{"compound": "Zn3InAlSe6", "space_group": "R3", "system": "V_{Zn}^0, calculated in a cell of 33 atoms", "method": "HSE", "computed largest gap near E_F [eV]": 1.912, "computed energy gap between occupied and unoccupied states [eV]": 1.912}
{"compound": "BaSr2AlO4F", "space_group": "I4/mcm", "system": "Y_{Sr}, 1 out of 8", "method": "HSE", "computed largest gap near E_F [eV]": 4.826, "computed energy gap between occupied and unoccupied states [eV]": 1.095, "total magnetic moment per cell [μB]": 1, "maximum local spin moment [μB]": 0.349}
{"compound": "Ag2B2MnO6", "space_group": "R-3", "system": "Al_{B}, 1 out of 8", "method": "r²SCAN", "computed largest gap near E_F [eV]": 1.278, "computed energy gap between occupied and unoccupied states [eV]": 1.278}
{"compound": "SnGeSi4N8", "space_group": "Pm", "method": "GGA-PBEsol", "computed largest gap near E_F [eV]": 2.780, "computed energy gap between occupied and unoccupied states [eV]": 2.780}
{"compound": "BeZn4S3Te2", "space_group": "R3m", "system": "Ag_{Zn} (site 3 of 4), doped with 25% silver", "method": "HSE", "remark": "doubtful", "computed largest gap near E_F [eV]": 0.844}
{"compound": "Cu4In3AlSe8", "space_group": "P1", "system": "Sn substituting for In (site 3 of 3), 1 in 6", "method": "r²SCAN", "computed largest gap near E_F [eV]": 0.346, "computed energy gap between occupied and unoccupied states [eV]": 0.000, "measured": "CuIn0.75Al0.25Se2 (alloy, I-42d): band gap = 1.2 eV (film, optical transmission)"}
{"compound": "CsNaPH", "space_group": "P3m1", "system": "Ge_{P}, doped with 25% germanium", "method": "AM05", "computed largest gap near E_F [eV]": 0.244}
{"compound": "Tl2HgGeBr6", "space_group": "R3", "system": "Pt_{Tl} (site 1 of 2), 1 out of 6", "method": "HSE", "remark": "doubtful", "computed largest gap near E_F [eV]": 1.411}
{"compound": "ZnIn2SnAs4", "space_group": "I-42m", "method": "HSE", "computed largest gap near E_F [eV]": 0.514, "computed energy gap between occupied and unoccupied states [eV]": 0.514}
{"compound": "Al4PAs3", "space_group": "P-4m2", "system": "Si substituting for P, 1 in 4", "method": "r2SCAN0", "computed largest gap near E_F [eV]": 1.592, "computed energy gap between occupied and unoccupied states [eV]": 0.000, "maximum local spin moment [μB]": 0.260}
{"compound": "MnS2", "system": "V_{S}^0 in a sheet, calculated in a cell of 36 atoms", "method": "HSE", "computed largest gap near E_F [eV]": 0.520, "computed energy gap between occupied and unoccupied states [eV]": 0.000, "total magnetic moment per cell [μB]": 38, "maximum local spin moment [μB]": 3.781}
{"compound": "ZrTeS4", "system": "Br_{S} (next to 2 Te and 1 Zr) in a sheet, 1 out of 48", "method": "HSE", "remark": "doubtful: the cells may differ in a second way, such as a distortion that only some of them made, so their differences needn't come from the stated change", "computed largest gap near E_F [eV]": 1.597}
{"compound": "α-GeSe", "space_group": "Pnma", "system": "Zn substituting for Ge, 1 in 16", "method": "HSEsol", "computed largest gap near E_F [eV]": 1.462, "computed energy gap between occupied and unoccupied states [eV]": 1.462, "measured": "undoped GeSe (Pnma): band gap = 1.2 eV (optical)"}
{"compound": "Cs2CoS2F", "space_group": "P-3m1", "method": "evGW0@r2SCAN", "computed largest gap near E_F [eV]": 1.949, "computed energy gap between occupied and unoccupied states [eV]": 1.949}
{"compound": "B-Ta2O5", "method": "M06-2X", "computed largest gap near E_F [eV]": 7.967, "computed energy gap between occupied and unoccupied states [eV]": 7.967, "measured": "Ta2O5 (phase not stated): band gap = 3.9 eV"}
{"compound": "Sn3GeO8", "space_group": "Cm", "system": "neutral Ge interstitial, 36-atom cell", "method": "r2SCAN+D3(BJ)", "remark": "doubtful: the moment doesn't fit the electron count, so bands are partly filled on this k-mesh", "computed largest gap near E_F [eV]": 1.979, "computed energy gap between occupied and unoccupied states [eV]": 0.000}